{"compound": "Cu2AlS3", "space_group": "Cc", "system": "temperature: 300", "method": "Boltzmann equation in PET-MAD, on a structure that the potential relaxed and DFT didn't", "mean lattice thermal conductivity at 300 K by the Boltzmann equation in a learned potential [W/(m K)]": 10.06, "lattice thermal conductivity in its best direction at 300 K by the Boltzmann equation in a learned potential [W/(m K)]": 11.19, "lattice thermal conductivity in its worst direction at 300 K by the Boltzmann equation in a learned potential [W/(m K)]": 8.41, "ratio of the best direction's lattice thermal conductivity to the worst's at 300 K by the Boltzmann equation in a learned potential": 1.33, "mean lattice thermal conductivity with one isotope of each element at 300 K by the Boltzmann equation in a learned potential [W/(m K)]": 10.14, "mean width of the phonons, as a share of their frequency, at 300 K by the Boltzmann equation in a learned potential [%]": 2.32}
{"compound": "AgIn3Sb2Te2", "space_group": "P-4m2", "system": "temperature: 300", "method": "Boltzmann equation in PET-MAD, on a structure that the potential relaxed and DFT didn't", "mean lattice thermal conductivity at 300 K by the Boltzmann equation in a learned potential [W/(m K)]": 2.56, "lattice thermal conductivity in its best direction at 300 K by the Boltzmann equation in a learned potential [W/(m K)]": 2.86, "lattice thermal conductivity in its worst direction at 300 K by the Boltzmann equation in a learned potential [W/(m K)]": 1.97, "ratio of the best direction's lattice thermal conductivity to the worst's at 300 K by the Boltzmann equation in a learned potential": 1.45, "mean lattice thermal conductivity with one isotope of each element at 300 K by the Boltzmann equation in a learned potential [W/(m K)]": 2.57, "mean width of the phonons, as a share of their frequency, at 300 K by the Boltzmann equation in a learned potential [%]": 3.32}
{"compound": "β-strontium orthosilicate", "space_group": "P21/c", "system": "temperature: 300", "method": "Boltzmann equation in PET-MAD, on a structure that the potential relaxed and DFT didn't", "mean lattice thermal conductivity at 300 K by the Boltzmann equation in a learned potential [W/(m K)]": 1.59, "lattice thermal conductivity in its best direction at 300 K by the Boltzmann equation in a learned potential [W/(m K)]": 2.13, "lattice thermal conductivity in its worst direction at 300 K by the Boltzmann equation in a learned potential [W/(m K)]": 1.12, "ratio of the best direction's lattice thermal conductivity to the worst's at 300 K by the Boltzmann equation in a learned potential": 1.91, "mean lattice thermal conductivity with one isotope of each element at 300 K by the Boltzmann equation in a learned potential [W/(m K)]": 1.60, "mean width of the phonons, as a share of their frequency, at 300 K by the Boltzmann equation in a learned potential [%]": 3.61}
{"compound": "ordered Mg0.25Cd0.75Te", "space_group": "I-42m", "system": "temperature: 300", "method": "Boltzmann equation in PET-MAD, on a structure that the potential relaxed and DFT didn't", "mean lattice thermal conductivity at 300 K by the Boltzmann equation in a learned potential [W/(m K)]": 4.54, "lattice thermal conductivity in its best direction at 300 K by the Boltzmann equation in a learned potential [W/(m K)]": 4.61, "lattice thermal conductivity in its worst direction at 300 K by the Boltzmann equation in a learned potential [W/(m K)]": 4.41, "ratio of the best direction's lattice thermal conductivity to the worst's at 300 K by the Boltzmann equation in a learned potential": 1.05, "mean lattice thermal conductivity with one isotope of each element at 300 K by the Boltzmann equation in a learned potential [W/(m K)]": 4.61, "mean width of the phonons, as a share of their frequency, at 300 K by the Boltzmann equation in a learned potential [%]": 1.87}
{"compound": "delafossite cuprous ferrite", "space_group": "R-3m", "system": "temperature: 300", "method": "Boltzmann equation in PET-OMat, on a structure that the potential relaxed and DFT didn't", "remark": "without scattering by spins", "mean lattice thermal conductivity at 300 K by the Boltzmann equation in a learned potential [W/(m K)]": 17.04, "lattice thermal conductivity in its best direction at 300 K by the Boltzmann equation in a learned potential [W/(m K)]": 26.83, "lattice thermal conductivity in its worst direction at 300 K by the Boltzmann equation in a learned potential [W/(m K)]": 12.15, "ratio of the best direction's lattice thermal conductivity to the worst's at 300 K by the Boltzmann equation in a learned potential": 2.21, "mean lattice thermal conductivity with one isotope of each element at 300 K by the Boltzmann equation in a learned potential [W/(m K)]": 17.22, "lattice thermal conductivity along a at 300 K by the Boltzmann equation in a learned potential [W/(m K)]": 12.15, "expt.": "thermal conductivity = 8.6 W/(m K) (301 K)"}
{"compound": "Y3In2Ga3O12", "space_group": "Ia-3d", "system": "temperature: 300", "method": "Boltzmann equation in PET-MAD, on a structure that the potential relaxed and DFT didn't", "mean lattice thermal conductivity at 300 K by the Boltzmann equation in a learned potential [W/(m K)]": 6.02, "lattice thermal conductivity in its best direction at 300 K by the Boltzmann equation in a learned potential [W/(m K)]": 6.02, "lattice thermal conductivity in its worst direction at 300 K by the Boltzmann equation in a learned potential [W/(m K)]": 6.02, "ratio of the best direction's lattice thermal conductivity to the worst's at 300 K by the Boltzmann equation in a learned potential": 1.00, "mean lattice thermal conductivity with one isotope of each element at 300 K by the Boltzmann equation in a learned potential [W/(m K)]": 6.03, "mean width of the phonons, as a share of their frequency, at 300 K by the Boltzmann equation in a learned potential [%]": 1.72}
{"compound": "half-Heusler TiPtGe", "system": "temperature: 300", "method": "Boltzmann equation in PET-OMat, on a structure that the potential relaxed and DFT didn't", "mean lattice thermal conductivity at 300 K by the Boltzmann equation in a learned potential [W/(m K)]": 21.45, "lattice thermal conductivity in its best direction at 300 K by the Boltzmann equation in a learned potential [W/(m K)]": 21.45, "lattice thermal conductivity in its worst direction at 300 K by the Boltzmann equation in a learned potential [W/(m K)]": 21.45, "ratio of the best direction's lattice thermal conductivity to the worst's at 300 K by the Boltzmann equation in a learned potential": 1.00, "mean lattice thermal conductivity with one isotope of each element at 300 K by the Boltzmann equation in a learned potential [W/(m K)]": 22.13, "mean width of the phonons, as a share of their frequency, at 300 K by the Boltzmann equation in a learned potential [%]": 0.46}
{"compound": "aluminum nitride", "space_group": "P63mc", "system": "temperature: 300, grain: 20", "method": "Boltzmann equation in PET-MAD, on a structure that the potential relaxed and DFT didn't", "mean lattice thermal conductivity at 300 K by the Boltzmann equation in a learned potential [W/(m K)]": 284.86, "lattice thermal conductivity in its best direction at 300 K by the Boltzmann equation in a learned potential [W/(m K)]": 286.91, "lattice thermal conductivity in its worst direction at 300 K by the Boltzmann equation in a learned potential [W/(m K)]": 280.76, "ratio of the best direction's lattice thermal conductivity to the worst's at 300 K by the Boltzmann equation in a learned potential": 1.02, "mean lattice thermal conductivity with one isotope of each element at 300 K by the Boltzmann equation in a learned potential [W/(m K)]": 285.14, "mean width of the phonons, as a share of their frequency, at 300 K by the Boltzmann equation in a learned potential [%]": 0.21, "expt.": "AlN (2H, P63mc): thermal conductivity = 2.85 W/(cm K)"}
{"compound": "TlHgO", "space_group": "C2/m", "system": "temperature: 300", "method": "Boltzmann equation in PET-OMat, on a structure that the potential relaxed and DFT didn't", "mean lattice thermal conductivity at 300 K by the Boltzmann equation in a learned potential [W/(m K)]": 1.21, "lattice thermal conductivity in its best direction at 300 K by the Boltzmann equation in a learned potential [W/(m K)]": 2.50, "lattice thermal conductivity in its worst direction at 300 K by the Boltzmann equation in a learned potential [W/(m K)]": 0.25, "ratio of the best direction's lattice thermal conductivity to the worst's at 300 K by the Boltzmann equation in a learned potential": 9.98, "mean lattice thermal conductivity with one isotope of each element at 300 K by the Boltzmann equation in a learned potential [W/(m K)]": 1.21, "mean width of the phonons, as a share of their frequency, at 300 K by the Boltzmann equation in a learned potential [%]": 4.30}
{"compound": "ZnGa4Sb4Te", "space_group": "R3m", "system": "temperature: 300", "method": "Boltzmann equation in PET-MAD, on a structure that the potential relaxed and DFT didn't", "mean lattice thermal conductivity at 300 K by the Boltzmann equation in a learned potential [W/(m K)]": 21.17, "lattice thermal conductivity in its best direction at 300 K by the Boltzmann equation in a learned potential [W/(m K)]": 21.98, "lattice thermal conductivity in its worst direction at 300 K by the Boltzmann equation in a learned potential [W/(m K)]": 19.55, "ratio of the best direction's lattice thermal conductivity to the worst's at 300 K by the Boltzmann equation in a learned potential": 1.12, "mean lattice thermal conductivity with one isotope of each element at 300 K by the Boltzmann equation in a learned potential [W/(m K)]": 21.59, "mean width of the phonons, as a share of their frequency, at 300 K by the Boltzmann equation in a learned potential [%]": 0.63}
{"compound": "Na2CuFeO4", "space_group": "P2/m", "system": "temperature: 300", "method": "Boltzmann equation in PET-OMat, on a structure that the potential relaxed and DFT didn't", "remark": "without scattering by spins", "mean lattice thermal conductivity at 300 K by the Boltzmann equation in a learned potential [W/(m K)]": 8.41, "lattice thermal conductivity in its best direction at 300 K by the Boltzmann equation in a learned potential [W/(m K)]": 10.64, "lattice thermal conductivity in its worst direction at 300 K by the Boltzmann equation in a learned potential [W/(m K)]": 5.25, "ratio of the best direction's lattice thermal conductivity to the worst's at 300 K by the Boltzmann equation in a learned potential": 2.03, "mean lattice thermal conductivity with one isotope of each element at 300 K by the Boltzmann equation in a learned potential [W/(m K)]": 8.45, "lattice thermal conductivity along a at 300 K by the Boltzmann equation in a learned potential [W/(m K)]": 9.34}
{"compound": "Y2GaP", "space_group": "Cmcm", "system": "temperature: 300", "method": "Boltzmann equation in PET-MAD, on a structure that the potential relaxed and DFT didn't", "remark": "without scattering by electrons; metallic, and in good metals electrons carry most of the heat; the lattice part leaves out scattering by electrons, so may be too high", "mean lattice thermal conductivity at 300 K by the Boltzmann equation in a learned potential [W/(m K)]": 8.05, "lattice thermal conductivity in its best direction at 300 K by the Boltzmann equation in a learned potential [W/(m K)]": 10.81, "lattice thermal conductivity in its worst direction at 300 K by the Boltzmann equation in a learned potential [W/(m K)]": 3.67, "ratio of the best direction's lattice thermal conductivity to the worst's at 300 K by the Boltzmann equation in a learned potential": 2.94, "mean lattice thermal conductivity with one isotope of each element at 300 K by the Boltzmann equation in a learned potential [W/(m K)]": 8.11, "lattice thermal conductivity along a at 300 K by the Boltzmann equation in a learned potential [W/(m K)]": 9.67}
{"compound": "Bi8Te3", "space_group": "R-3m", "system": "temperature: 300", "method": "Boltzmann equation in PET-MAD, on a structure that the potential relaxed and DFT didn't", "remark": "without scattering by electrons; metallic, and in good metals electrons carry most of the heat; the lattice part leaves out scattering by electrons, so may be too high", "mean lattice thermal conductivity at 300 K by the Boltzmann equation in a learned potential [W/(m K)]": 1.16, "lattice thermal conductivity in its best direction at 300 K by the Boltzmann equation in a learned potential [W/(m K)]": 1.61, "mean lattice thermal conductivity with one isotope of each element at 300 K by the Boltzmann equation in a learned potential [W/(m K)]": 1.16}
{"compound": "RbLa2CuS4", "space_group": "Cmcm", "system": "temperature: 300", "method": "Boltzmann equation in PET-OMat, on a structure that the potential relaxed and DFT didn't", "mean lattice thermal conductivity at 300 K by the Boltzmann equation in a learned potential [W/(m K)]": 1.50, "lattice thermal conductivity in its best direction at 300 K by the Boltzmann equation in a learned potential [W/(m K)]": 2.04, "lattice thermal conductivity in its worst direction at 300 K by the Boltzmann equation in a learned potential [W/(m K)]": 1.21, "ratio of the best direction's lattice thermal conductivity to the worst's at 300 K by the Boltzmann equation in a learned potential": 1.69, "mean lattice thermal conductivity with one isotope of each element at 300 K by the Boltzmann equation in a learned potential [W/(m K)]": 1.51, "mean width of the phonons, as a share of their frequency, at 300 K by the Boltzmann equation in a learned potential [%]": 4.50}
{"compound": "ordered AgGa0.5Al0.5O2", "space_group": "P-3m1", "system": "temperature: 300", "method": "Boltzmann equation in PET-MAD, on a structure that the potential relaxed and DFT didn't", "mean lattice thermal conductivity at 300 K by the Boltzmann equation in a learned potential [W/(m K)]": 29.56, "lattice thermal conductivity in its best direction at 300 K by the Boltzmann equation in a learned potential [W/(m K)]": 30.37, "lattice thermal conductivity in its worst direction at 300 K by the Boltzmann equation in a learned potential [W/(m K)]": 27.94, "ratio of the best direction's lattice thermal conductivity to the worst's at 300 K by the Boltzmann equation in a learned potential": 1.09, "mean lattice thermal conductivity with one isotope of each element at 300 K by the Boltzmann equation in a learned potential [W/(m K)]": 30.12, "mean width of the phonons, as a share of their frequency, at 300 K by the Boltzmann equation in a learned potential [%]": 1.23}
{"compound": "Gd3InO6", "space_group": "R-3", "system": "temperature: 300", "method": "Boltzmann equation in PET-OMat, on a structure that the potential relaxed and DFT didn't", "remark": "without scattering by spins", "mean lattice thermal conductivity at 300 K by the Boltzmann equation in a learned potential [W/(m K)]": 7.90, "lattice thermal conductivity in its best direction at 300 K by the Boltzmann equation in a learned potential [W/(m K)]": 8.20, "lattice thermal conductivity in its worst direction at 300 K by the Boltzmann equation in a learned potential [W/(m K)]": 7.31, "ratio of the best direction's lattice thermal conductivity to the worst's at 300 K by the Boltzmann equation in a learned potential": 1.12, "mean lattice thermal conductivity with one isotope of each element at 300 K by the Boltzmann equation in a learned potential [W/(m K)]": 7.94, "lattice thermal conductivity along a at 300 K by the Boltzmann equation in a learned potential [W/(m K)]": 8.20}
{"compound": "tin dioxide", "space_group": "Pbcn", "system": "temperature: 300", "method": "Boltzmann equation in PET-OMat, on a structure that the potential relaxed and DFT didn't", "mean lattice thermal conductivity at 300 K by the Boltzmann equation in a learned potential [W/(m K)]": 21.61, "lattice thermal conductivity in its best direction at 300 K by the Boltzmann equation in a learned potential [W/(m K)]": 24.08, "lattice thermal conductivity in its worst direction at 300 K by the Boltzmann equation in a learned potential [W/(m K)]": 19.14, "ratio of the best direction's lattice thermal conductivity to the worst's at 300 K by the Boltzmann equation in a learned potential": 1.26, "mean lattice thermal conductivity with one isotope of each element at 300 K by the Boltzmann equation in a learned potential [W/(m K)]": 22.34, "mean width of the phonons, as a share of their frequency, at 300 K by the Boltzmann equation in a learned potential [%]": 0.83, "expt.": "SnO2 (P42/mnm): thermal conductivity = 0.311 W/(cm K) (ceramic, 315 K, 98 wt% SnO2, bulk density 6.5 g/cm3)"}
{"compound": "ordered In0.5Ga0.5As0.75P0.25", "space_group": "C2", "system": "temperature: 300", "method": "Boltzmann equation in PET-MAD, on a structure that the potential relaxed and DFT didn't", "mean lattice thermal conductivity at 300 K by the Boltzmann equation in a learned potential [W/(m K)]": 17.02, "lattice thermal conductivity in its best direction at 300 K by the Boltzmann equation in a learned potential [W/(m K)]": 17.59, "lattice thermal conductivity in its worst direction at 300 K by the Boltzmann equation in a learned potential [W/(m K)]": 16.42, "ratio of the best direction's lattice thermal conductivity to the worst's at 300 K by the Boltzmann equation in a learned potential": 1.07, "mean lattice thermal conductivity with one isotope of each element at 300 K by the Boltzmann equation in a learned potential [W/(m K)]": 17.10, "mean width of the phonons, as a share of their frequency, at 300 K by the Boltzmann equation in a learned potential [%]": 0.83}
{"compound": "two-layer pseudowollastonite (calcium metasilicate)", "space_group": "C2/c", "system": "temperature: 300", "method": "Boltzmann equation in PET-MAD, on a structure that the potential relaxed and DFT didn't", "mean lattice thermal conductivity at 300 K by the Boltzmann equation in a learned potential [W/(m K)]": 1.51, "lattice thermal conductivity in its best direction at 300 K by the Boltzmann equation in a learned potential [W/(m K)]": 1.60, "lattice thermal conductivity in its worst direction at 300 K by the Boltzmann equation in a learned potential [W/(m K)]": 1.39, "ratio of the best direction's lattice thermal conductivity to the worst's at 300 K by the Boltzmann equation in a learned potential": 1.15, "mean lattice thermal conductivity with one isotope of each element at 300 K by the Boltzmann equation in a learned potential [W/(m K)]": 1.52, "mean width of the phonons, as a share of their frequency, at 300 K by the Boltzmann equation in a learned potential [%]": 7.32, "expt.": "CaSiO3 (wollastonite, P-1): thermal conductivity = 2.5 W/(m K)"}
{"compound": "CsAgNpS3", "space_group": "Cmcm", "system": "temperature: 300", "method": "Boltzmann equation in PET-OMat, on a structure that the potential relaxed and DFT didn't", "remark": "without scattering by spins", "mean lattice thermal conductivity at 300 K by the Boltzmann equation in a learned potential [W/(m K)]": 1.60, "lattice thermal conductivity in its best direction at 300 K by the Boltzmann equation in a learned potential [W/(m K)]": 2.57, "lattice thermal conductivity in its worst direction at 300 K by the Boltzmann equation in a learned potential [W/(m K)]": 0.47, "ratio of the best direction's lattice thermal conductivity to the worst's at 300 K by the Boltzmann equation in a learned potential": 5.49, "mean lattice thermal conductivity with one isotope of each element at 300 K by the Boltzmann equation in a learned potential [W/(m K)]": 1.61, "lattice thermal conductivity along a at 300 K by the Boltzmann equation in a learned potential [W/(m K)]": 2.57}
{"compound": "Si2ON2", "space_group": "Cmc21", "system": "temperature: 300, grain: 20", "method": "Boltzmann equation in PET-MAD, on a structure that the potential relaxed and DFT didn't", "mean lattice thermal conductivity at 300 K by the Boltzmann equation in a learned potential [W/(m K)]": 78.01, "lattice thermal conductivity in its best direction at 300 K by the Boltzmann equation in a learned potential [W/(m K)]": 82.84, "lattice thermal conductivity in its worst direction at 300 K by the Boltzmann equation in a learned potential [W/(m K)]": 69.77, "ratio of the best direction's lattice thermal conductivity to the worst's at 300 K by the Boltzmann equation in a learned potential": 1.19, "mean lattice thermal conductivity with one isotope of each element at 300 K by the Boltzmann equation in a learned potential [W/(m K)]": 79.21, "mean width of the phonons, as a share of their frequency, at 300 K by the Boltzmann equation in a learned potential [%]": 0.38}
{"compound": "CuVSbO6", "space_group": "Pc", "system": "temperature: 300", "method": "Boltzmann equation in PET-OMat, on a structure that the potential relaxed and DFT didn't", "remark": "without scattering by spins", "mean lattice thermal conductivity at 300 K by the Boltzmann equation in a learned potential [W/(m K)]": 3.48, "lattice thermal conductivity in its best direction at 300 K by the Boltzmann equation in a learned potential [W/(m K)]": 3.88, "lattice thermal conductivity in its worst direction at 300 K by the Boltzmann equation in a learned potential [W/(m K)]": 3.20, "ratio of the best direction's lattice thermal conductivity to the worst's at 300 K by the Boltzmann equation in a learned potential": 1.21, "mean lattice thermal conductivity with one isotope of each element at 300 K by the Boltzmann equation in a learned potential [W/(m K)]": 3.49, "lattice thermal conductivity along a at 300 K by the Boltzmann equation in a learned potential [W/(m K)]": 3.36}
{"compound": "molybdenum dioxide", "space_group": "Pnma", "system": "temperature: 300", "method": "Boltzmann equation in PET-MAD, on a structure that the potential relaxed and DFT didn't", "mean lattice thermal conductivity at 300 K by the Boltzmann equation in a learned potential [W/(m K)]": 11.12, "lattice thermal conductivity in its best direction at 300 K by the Boltzmann equation in a learned potential [W/(m K)]": 12.94, "lattice thermal conductivity in its worst direction at 300 K by the Boltzmann equation in a learned potential [W/(m K)]": 9.55, "ratio of the best direction's lattice thermal conductivity to the worst's at 300 K by the Boltzmann equation in a learned potential": 1.36, "mean lattice thermal conductivity with one isotope of each element at 300 K by the Boltzmann equation in a learned potential [W/(m K)]": 11.39, "mean width of the phonons, as a share of their frequency, at 300 K by the Boltzmann equation in a learned potential [%]": 1.16}
{"compound": "wurtzite-kesterite Ag2ZnSiS4", "system": "temperature: 300", "method": "Boltzmann equation in PET-MAD, on a structure that the potential relaxed and DFT didn't", "mean lattice thermal conductivity at 300 K by the Boltzmann equation in a learned potential [W/(m K)]": 0.40, "lattice thermal conductivity in its best direction at 300 K by the Boltzmann equation in a learned potential [W/(m K)]": 0.45, "lattice thermal conductivity in its worst direction at 300 K by the Boltzmann equation in a learned potential [W/(m K)]": 0.34, "ratio of the best direction's lattice thermal conductivity to the worst's at 300 K by the Boltzmann equation in a learned potential": 1.34, "mean lattice thermal conductivity with one isotope of each element at 300 K by the Boltzmann equation in a learned potential [W/(m K)]": 0.41, "mean width of the phonons, as a share of their frequency, at 300 K by the Boltzmann equation in a learned potential [%]": 6.68}